First-principles data

Task: estimate the r2SCAN result for Gd2Ba2O5 (P4mm) (remark: has imaginary modes; without LO-TO splitting).
Answer: highest phonon wavenumber at q = 0 (without LO–TO splitting) 640 cm-1

Task: estimate the r2SCAN+U result for CoCu2F6 (Cc) (remark: without LO-TO splitting).
Answer: highest phonon wavenumber at q = 0 (without LO–TO splitting) 573 cm-1

Task: estimate the r2SCAN+U result for FeMn2BaSi2O9 (C2) (remark: without LO-TO splitting).
Answer: highest phonon wavenumber at q = 0 (without LO–TO splitting) 1060 cm-1

Q: What does r2SCAN give for Y2CuS2O14Te2 (P-1) (remark: without LO-TO splitting)?
A: The highest phonon wavenumber at q = 0 (without LO–TO splitting) is 1188 cm-1.

Task: estimate the r2SCAN+U result for WMoO4 (Cmmm) (remark: without LO-TO splitting).
Answer: highest phonon wavenumber at q = 0 (without LO–TO splitting) 772 cm-1

In the lab, CdO (rocksalt, Fm-3m) shows a highest zone-centre phonon of 262 cm⁻¹ (infrared measurements).
Q: What does r2SCAN give for B2 CdO (remark: has imaginary modes; without LO-TO splitting)?
A: The highest phonon wavenumber at q = 0 (without LO–TO splitting) is 126 cm-1.

Q: What does r2SCAN give for alunite (KAl3S2O14H6) (remark: without LO-TO splitting)?
A: The highest phonon wavenumber at q = 0 (without LO–TO splitting) is 3662 cm-1.

Q: What does r2SCAN give for RhAlBiO6 (P-31c) (remark: without LO-TO splitting)?
A: The highest phonon wavenumber at q = 0 (without LO–TO splitting) is 628 cm-1.

Q: What does r2SCAN give for Al3CuPr (I4mm) (remark: without LO-TO splitting)?
A: The highest phonon wavenumber at q = 0 (without LO–TO splitting) is 339 cm-1.

Q: What does r2SCAN give for chondrodite Mg5Si2O8F2 (remark: without LO-TO splitting)?
A: The highest phonon wavenumber at q = 0 (without LO–TO splitting) is 989 cm-1.

Q: What does r2SCAN+U give for GdVP2O8 (C2) (remark: without LO-TO splitting)?
A: The highest phonon wavenumber at q = 0 (without LO–TO splitting) is 1153 cm-1.

Q: What does r2SCAN give for CuBaTeO6 (P312) (remark: without LO-TO splitting)?
A: The highest phonon wavenumber at q = 0 (without LO–TO splitting) is 684 cm-1.

Q: What does r2SCAN give for Y2Ba3F12 (P4/mbm) (remark: without LO-TO splitting)?
A: The highest phonon wavenumber at q = 0 (without LO–TO splitting) is 457 cm-1.

Task: estimate the r2SCAN+rVV10 result for Cd4ZnSe5 (R3m) (remark: without LO-TO splitting).
Answer: highest phonon wavenumber at q = 0 (without LO–TO splitting) 227 cm-1

Q: What does r2SCAN give for wollastonite (CaSiO3) (P-1) (remark: without LO-TO splitting)?
A: The highest phonon wavenumber at q = 0 (without LO–TO splitting) is 1070 cm-1.

Q: What does r2SCAN+rVV10 give for KHgC2N2I (Cmcm) (remark: without LO-TO splitting)?
A: The highest phonon wavenumber at q = 0 (without LO–TO splitting) is 2240 cm-1.